How well do first-principles methods describe Sr6GaN5 (P63/mcm)?

Lattice constant c: calculated: r2SCAN 12.99 Å; PBE 13.07 Å; PBEsol 12.9 Å | expt.: 13 Å (173 K, diffraction)
Lattice constant a: calculated: PBE 6.71 Å; r2SCAN 6.671 Å; PBEsol 6.63 Å | expt.: 6.667 Å (173 K, diffraction)
Volume: calculated: r²SCAN+D3(BJ) 20.57 Å³/atom; PBE 21.23 Å³/atom; PBEsol 20.47 Å³/atom; MACE-MPA-0 (machine-learned potential) 21.27 Å³/atom; SevenNet-l3i5+D3(BJ) (machine-learned potential) 20.61 Å³/atom; PET-OMAD-S (machine-learned potential) 20.36 Å³/atom; r²SCAN+rVV10 20.62 Å³/atom; r2SCAN 20.86 Å³/atom; HSE06 20.77 Å³/atom | expt.: 20.85 Å³/atom (173 K, diffraction)